Simulation summary

[PBEsol] YLa (P-6m2): volume = 32.9 Å³ per atom
[optB88-vdW] TiW5Si4 (P4/mmm): computed band gap = 0.00 eV
[SCAN] NiZnAl (P42/mmc): computed band gap = 0.00 eV
[PBEsol] Y2In2Se (R-3m) (remark: without LO-TO splitting): highest zone-center phonon frequency = 202 cm⁻¹
[PBEsol] Sc2InAlN4 (P4mm), +0.75% biaxial strain in the (001) plane (remark: doubtful: the gap is so narrow that the bands may be crossed or inverted): computed smallest direct gap = 0.366 eV
[PET-MAD-S 1.6 (machine-learned potential)] Zr3Ti6CN2 (C2/m), +2.4% biaxial strain in the (001) plane, other dimensions held (remark: without LO-TO splitting): highest zone-center phonon frequency = 600 cm⁻¹
[LDA] fergusonite LuNbO4: computed smallest direct gap = 3.609 eV
[PET-MAD-S 1.6 (machine-learned potential)] In2Al2As3Sb (R3m): formation energy = -0.40 eV per atom
[r2SCAN] TiAl2 (Cmmm), -2% biaxial strain in the (100) plane: lowest optical phonon at the zone centre (negative if imaginary) = 223.9 cm⁻¹
[HSE06+BSE] Au2Al2Se3S (Pm): binding energy of the lowest direct exciton = 0.352 eV, energy of the lowest bright exciton = 2.427 eV
[WC] HgMoO4 (C2/c), +2.4% uniaxial strain along [100], other dimensions held: energy relative to the unstrained cell = 5.514 meV/atom, uniaxial stress, positive in tension = 5.442 GPa
[r2SCAN] fluorite-type LaH2: volume = 15.2 Å³ per atom [lab value: volume = 15.00 Å³/atom (diffraction)]
[PBEsol+D3] In4P3As (Pmm2): computed smallest direct gap = 0.188 eV
[PBEsol] Tl2SbBi (I-42d): density of states within about 0.2 eV of the Fermi level = 0.186 states/eV per atom
[PBEsol] MgCdS2 (Pc): static dielectric constant = 10.1
[HSE06] AlNbO4 (I41md), +0.75% shear strain between [001] and [100]: lowest optical phonon at the zone centre (negative if imaginary) = 81.55 cm⁻¹
[PBEsol] HfZr5C3N3 (P3m1): computed band gap = 0.00 eV
[r2SCAN] KAuSe (Cmcm): lowest optical phonon at the zone centre (negative if imaginary) = 19.89 cm⁻¹
[r2SCAN] FeIrRhGe (F-43m): net magnetic moment = 1.10 μB per atom
[PBEsol] Ag4BrCl3 (Amm2): mean distance from Br to its 4 nearest neighbours = 2.653 Å
[HSE12] TiPdPtTe3Se3 (R3) (remark: doubtful: it includes the strain energy of another functional's geometry): energy of mixing from Ti2PdTe3Se3 and PdPt2Te3Se3 in the R3 structure = 35.99 meV/atom
[r2SCAN] Cs2MgPbTe4 (I-42m): volume = 40.8 Å³ per atom
[HSE06] SnPbGe4S2Te4 (Cm), +3% biaxial strain in the (001) plane (remark: without LO-TO splitting): highest zone-center phonon frequency = 224 cm⁻¹
[r2SCAN+D3(BJ)] InSnSb (P63mc) (remark: doubtful): density of states within about 0.2 eV of the Fermi level = 0.382 states/eV per atom